Computed values

Task: estimate the WC result for ordered Zr0.75Ti0.25N (P4/mmm, #123).
Answer: density of states within about 0.4 eV of the Fermi energy 0.383 states/eV per atom

Experimentally, FeCo (Pm-3m) has a volume of 11.66 Å³/atom (diffraction).
Q: What does r2SCAN give for B2 FeCo (Pm-3m)?
A: The atomic volume is 11 Å³/atom.

Q: What does SCAN give for an isolated sheet of Hf2S6Zr?
A: The calculated minimum vertical band gap is 1.581 eV.

Q: What does PBEsol give for ordered Sc0.5Ga0.5BN2 (P-42m, #111) (uniaxial [110] strain of -0.8%)?
A: The direction-averaged hole mass mh (harmonic mean) is 1.208 mₑ, the strain energy per atom is 0.681 meV atom⁻¹ and the tension-positive uniaxial stress is -2.890 GPa.

When LaMnSi (P4/nmm) is measured, the saturation moment per atom is 0.08 μB (PbFCl type).
Q: What does PBEsol give for LaMnSi (P4/nmm)?
A: The net magnetization is 0.6 μ_B/atom.

Q: What does PBE give for ZnSiN2 (zinc silicon nitride) (R-3m, #166)?
A: The me* is 0.43 mₑ.

Task: estimate the WC result for a sheet of Ge2SSe (+2% biaxial strain in its plane).
Answer: strain energy per atom 6.493 meV atom⁻¹ and mean in-plane 2D stress (positive = tensile) 1.196 N/m

Task: estimate the PBE result for cubic potassium tantalum oxide (under biaxial strain of +2.4% in the (111) plane, other dimensions fixed) (remark: doubtful).
Answer: direction-averaged hole mass mh (harmonic mean) 1.509 mₑ

Q: What does r2SCAN give for SnGe4Te5 (Cm) (+2.4% biaxial strain in the (001) plane)?
A: The calculated minimum vertical band gap is 0.623 eV.

Q: What does PBEsol give for an isolated sheet of ordered InTe0.25Se0.25S0.5?
A: The calculated energy band gap is 1.4 eV.

Q: What does PBE give for Al4PAs3 (Amm2) (+0.75% biaxial strain in the (001) plane)?
A: The maximum first-shell Al–neighbour separation r_max is 2.493 angstrom and the lattice strain Δd/d0 of the (001) planes is -0.716 %.

Task: estimate the optB88-vdW result for MoS8TiW2 (P3m1, #156) (uniaxial [11-20] strain of -1.5%) (remark: doubtful: the average over energy may be far from the value at the Fermi level itself, and can even change the other way).
Answer: density of states within about 0.4 eV of the Fermi energy 0.137 states/eV per atom

Experimentally, MgS (Fm-3m) has a volume of 17.61 Å³/atom (diffraction).
Q: What does PBEsol give for zinc-blende magnesium monosulfide?
A: The atomic volume is 23 Å³/atom.

Q: What does r2SCAN give for ordered Ta0.5Nb0.5W2.5Mo0.5 (R3m, #160)?
A: The unit-cell parameter a is 4.525 angstrom, the lattice parameter c is 22.14 angstrom, the theoretical density is 16.36 g/cm³ and the average distance from each atom to its closest neighbor is 2.739 angstrom.

In experiments on PbSnO3 (Fd-3m), the band gap is 2.8 eV (powder, UV-vis diffuse reflectance).
Task: estimate the LAK result for cubic perovskite lead metastannate.
Answer: calculated energy band gap 2.4 eV

Task: estimate the rev-vdW-DF2 result for vanadium(IV) oxide(R).
Answer: net magnetization 0.3 μ_B/atom

Experimentally, NaFeO2 (β, Pna21) has an ordered moment of 4.2 μB (for Fe, 290 K).
Task: estimate the PBEsol result for NaFeO2 (C2/m).
Answer: largest atomic spin magnetic moment 3.760 μB

Q: What does LAK give for C6Si5Ta (P3m1, #156) ((11-20) in-plane biaxial strain of -0.8%)?
A: The density of states within about 0.4 eV of the Fermi energy is 0.140 states/eV per atom.

Q: What does PBEsol give for AsIn4N3 (Pmm2, #25)?
A: The calculated energy band gap is 0.0 eV.

Task: estimate the PBE result for HfTiO4 (P21) (-1% uniaxial strain along [100]) (remark: doubtful).
Answer: direction-averaged hole mass mh (harmonic mean) 2.716 mₑ

Measurements on unstrained Li2BeSiO4 (liberite, Pc) find a density of 2.688 g/cm³.
Q: What does PBEsol give for gamma-lithium beryllium silicate ((001) in-plane biaxial strain of -0.5%)?
A: The unit-cell parameter a is 6.825 angstrom, the b is 6.886 angstrom, the lattice parameter c is 6.141 angstrom, the theoretical density is 2.646 g/cm³, the average distance from each atom to its closest neighbor is 1.708 angstrom and the shortest Si–X distance (X in the first shell) is 1.635 angstrom.

Task: estimate the PBEsol result for TiGeSi2O8 (P3m1) (at 10 GPa).
Answer: direction-averaged hole mass mh (harmonic mean) 1.803 mₑ

Task: estimate the PBE result for TiSiC2 (P63mc) (-4.5% uniaxial strain along [1-100]).
Answer: avg. transverse strain εT 1.300 %

Task: estimate the PBE result for GaN4Sc2Y (I4/mmm, #139).
Answer: unit-cell parameter a 4.655 angstrom, lattice parameter c 8.917 angstrom, theoretical density 5.236 g/cm³ and average distance from each atom to its closest neighbor 2.197 angstrom